DFT results

crystal & symmetry & system & theory & remark & result & lab value \\
\hline
Ni$_2$PdCo$_3$ (11$\bar{2}$0) surface & P3m1 & 7.6 Å film & HSE06 & - & highest spin magnetic moment among all atomic sites 2.377 μB & - \\
CoSeS (001) surface & P2$_1$3 & 5.6 Å film & PBEsol+SOC & - & highest spin magnetic moment among all atomic sites 0.893 μB; maximum absolute local orbital moment 0.084 μB & - \\
Ni$_6$Au$_4$PdMn & Pmm2 & - & PBEsol & - & highest spin magnetic moment among all atomic sites 3.350 μB & - \\
Ag2Te3Mo3O16 & C2 & neutral O vacancy (site 6 of 8), 24-atom cell & r2SCAN & doubtful: differences from other cells or methods may come from unequal k-meshes, smearings or other settings & highest spin magnetic moment among all atomic sites 0.517 μB & - \\
VGeO$_4$ (110) surface & I4$_1$md & 6.6 Å film & mBEEF & - & highest spin magnetic moment among all atomic sites 1.217 μB & - \\
CrLi$_2$Cl$_4$ & C2/c & - & r2SCAN & not the ground state & highest spin magnetic moment among all atomic sites 3.596 μB & - \\
InNiLa$_3$S$_7$ & P6$_3$ & Cl$_{S}$ (site 1 of 3), 1 in 14 & r2SCAN & not the ground state; doubtful: the run may have ended in a false, metastable or unconverged electronic or spin state & highest spin magnetic moment among all atomic sites 1.200 μB & - \\
M-NbDyO$_4$ (010) surface & - & 10.9 Å film & PBEsol & - & highest spin magnetic moment among all atomic sites 4.881 μB & - \\
BaEr2NiO5 & Immm & (100) surface, 3.7 Å film & PBEsol & - & highest spin magnetic moment among all atomic sites 2.793 μB & - \\
FeNaF$_3$ (100) surface & Pnma & 11.3 Å film & HISS & - & highest spin magnetic moment among all atomic sites 3.603 μB & - \\
CuCeOTe (100) surface & P4/nmm & 8.1 Å film & HSEsol & - & highest spin magnetic moment among all atomic sites 0.924 μB & - \\
wolframite-type TaScO$_4$ & - & Br$_{O}$ (next to 2 Sc and 1 Ta), 1 in 16 & CAM-B3LYP & doubtful: differences from other cells or methods may come from unequal k-meshes, smearings or other settings & highest spin magnetic moment among all atomic sites 0.399 μB & - \\
NiMnSe$_2$O$_8$ & P$\bar{3}$m1 & neutral Mn$_{Se}$, 36-atom cell & r2SCAN0 & not the ground state; doubtful & highest spin magnetic moment among all atomic sites 4.652 μB & - \\
MnTiO$_4$ (100) surface & I$\bar{4}$m2 & 3.7 Å film & r2SCAN & - & highest spin magnetic moment among all atomic sites 2.769 μB & - \\
Mn2Fe5Co & P-6m2 & - & r2SCAN & doubtful & highest spin magnetic moment among all atomic sites 3.582 μB & - \\
ordered GaSe$_{0.375}$S$_{0.625}$ & P1 & neutral V$_{Ga}$ (site 1 of 8), 32-atom cell & r2SCAN+D3(BJ)-ATM & - & highest spin magnetic moment among all atomic sites 0.102 μB & - \\
NiC$_4$N$_6$ & P4$_2$/mnm & - & r2SCAN+rVV10 & - & highest spin magnetic moment among all atomic sites 1.678 μB & NiC4N6 (Pnnm): ordered moment = 2.21 μB (for Ni, neutron powder diffraction) \\
MnSnS3 & P21/m & - & HSE06 & - & highest spin magnetic moment among all atomic sites 4.353 μB & - \\
Al$_5$V$_4$ & I4/mmm & Mn$_{V}$, 1 in 12 & r2SCAN & doubtful & highest spin magnetic moment among all atomic sites 3.458 μB & - \\
H$_8$Mn$_4$P$_4$SO$_{19}$ & P1 & - & vdW-DF-cx & not the ground state & highest spin magnetic moment among all atomic sites 3.602 μB & - \\
TiYSi$_2$O$_7$ & C2 & - & r2SCAN & - & highest spin magnetic moment among all atomic sites 0.773 μB & - \\
delafossite AgInO2 & R-3m & Zn substituting for In, 1 in 7 & SCAN+rVV10 & - & highest spin magnetic moment among all atomic sites 0.088 μB & - \\
NiCsBr$_3$ (11$\bar{2}$0) surface & P6$_3$/mmc & 11.1 Å film & HSE06 & - & highest spin magnetic moment among all atomic sites 1.650 μB & - \\
Ba3HfTiMnO9 & P3m1 & - & LDA+U & - & highest spin magnetic moment among all atomic sites 2.982 μB & - \\
InMoO$_4$ (010) surface & Cmmm & 13.6 Å film & r2SCAN & - & highest spin magnetic moment among all atomic sites 0.682 μB & - \\
MoFr$_2$OCl$_5$ (100) surface & I4mm & 3.6 Å film & HSE06 & - & highest spin magnetic moment among all atomic sites 0.485 μB & - \\
MoCuO$_4$ (110) surface & Cmcm & 9.6 Å film & rev-vdW-DF2 & doubtful: differences from other cells or methods may come from unequal k-meshes, smearings or other settings & highest spin magnetic moment among all atomic sites 0.674 μB & - \\
SrCoAsO6 & P312 & (11-20) surface, 7.3 Å film & GAM & - & highest spin magnetic moment among all atomic sites 1.219 μB & - \\
Eu$_2$O$_2$S (11$\bar{2}$0) surface & P$\bar{3}$m1 & 3.8 Å film & PBEsol & doubtful: differences from other cells or methods may come from unequal k-meshes, smearings or other settings & highest spin magnetic moment among all atomic sites 6.100 μB & - \\
Mg3BN3 & P4/mmm & Pt substituting for B, 1 in 8 & r2SCAN & - & highest spin magnetic moment among all atomic sites 0.580 μB & - \\
Al4CO4 & Cmc21 & Nb substituting for Al (site 3 of 3), 6.25% Nb & PBEsol & doubtful: differences from other cells or methods may come from unequal k-meshes, smearings or other settings & highest spin magnetic moment among all atomic sites 0.782 μB & - \\
ordered Cd$_{0.2}$Zn$_{0.8}$Te & Cm & neutral V$_{Zn}$ (site 4 of 4), 30-atom cell & LDA & - & highest spin magnetic moment among all atomic sites 0.000 μB & - \\